DFT results

Formula  Symmetry  Case  Method  Remark  Highest zone-center phonon frequency [cm⁻¹]  observed
B32 LiIn  -  -  DFT-LDA  without LO-TO splitting  300  -
Ruddlesden-Popper distrontium titanate  -  -  DFT (PBE)  without LO-TO splitting  537  highest zone-centre phonon = 578 cm⁻¹ (powder, Raman)
boron nitride  Fmm2, No. 42  uniaxial [100] strain of +1.2%  rev-vdW-DF2  without LO-TO splitting  1326  unstrained BN (hexagonal, AA' stacking, P63/mmc): highest zone-centre phonon = 1366 cm⁻¹ (Raman spectroscopy)
CdPSe₃  -  2D sheet, +2% in-plane biaxial strain  PET-MAD-S 1.6+D3(BJ) (machine-learned potential)  doubtful; without LO-TO splitting  458  -
Sc₂InN₃  P3̄m1, No. 164  uniaxial [0001] strain of -1%  r2SCAN meta-GGA  without LO-TO splitting  637  -
SiC₃  P4̄m2, No. 115  (001) plane strained biaxially by +3%  DFT (PBEsol)  without LO-TO splitting  1019  -
GaInN2  R-3m  -  DFT (PBEsol)  without LO-TO splitting  562  -
Pd2AuAgZn2  P-6m2  -  SevenNet-l3i5 (machine-learned potential)  without LO-TO splitting  192  -
InAl5P6  Cm  -  PET-OMAD-S (machine-learned potential)  without LO-TO splitting  439  -
WMoS₂Se₂  P3m1, No. 156  +2% biaxial strain in (0001), no Poisson relaxation  GFN1-xTB (tight binding)  without LO-TO splitting  408  -
2H-carborundum  -  +1% biaxial strain in (0001), no Poisson relaxation  DFT (PBE)  without LO-TO splitting  804  unstrained SiC (3-layer polytype, F-43m): highest zone-centre phonon = 795 cm⁻¹ (Raman)
HfCo₃C₂  P6/mmm, No. 191  -  DFT (PBE)  without LO-TO splitting  614  -
In₂PAs  P3m1, No. 156  (0001) plane strained biaxially by +2%  PET-OMat-S+D3(BJ) (machine-learned potential)  without LO-TO splitting  311  -
hexagonal tungsten silicide  -  (0001) plane strained biaxially by -2.4%  PET-OMat-S (machine-learned potential)  without LO-TO splitting  427  WSi2 (I4/mmm): highest zone-centre phonon = 450 cm⁻¹ (film, Raman scattering)
ditantalum carbide  R3̄m, No. 166  -  DFT (PBEsol)  without LO-TO splitting  688  -
diamond-cubic Ge  Fd-3m  -  GFN1-xTB (tight binding)  without LO-TO splitting  227  highest zone-centre phonon = 300.7 cm⁻¹ (diamond, single crystal, 298 K, Raman scattering)
W₃Ta₃Co₇  R3m, No. 160  -  EAM (force field)  without LO-TO splitting  381  -
MgSn₃O₄  Cm, No. 8  -  PBE+D3(BJ)  without LO-TO splitting  562  -
K₂CuBiBr₆  Fm3̄m, No. 225  under an applied pressure of 1 GPa  DFT (PBE)  without LO-TO splitting  182  -
In2AlSb2As  P3m1  +2.4% biaxial strain in the (0001) plane  PET-MAD-S 1.6 (machine-learned potential)  without LO-TO splitting  343  -
Ta2SiGe  Pmm2  -  PET-OMAD-S (machine-learned potential)  without LO-TO splitting  382  -
MgS  F-43m  -  DFT-LDA  without LO-TO splitting  349  MgS (Fm-3m): highest zone-centre phonon = 240 cm⁻¹ (infrared spectroscopy)
zinc(II) selenide  P6₃mc, No. 186  cell parameters taken from ZnS  Stillinger-Weber (force field)  without LO-TO splitting  383  unstrained ZnSe (zinc blende, F-43m): highest zone-centre phonon = 205 cm⁻¹ (powder, 300 K, Raman scattering)
MgCoO₃  Pm3̄m, No. 221  -  DFT (PBEsol)  without LO-TO splitting  692  -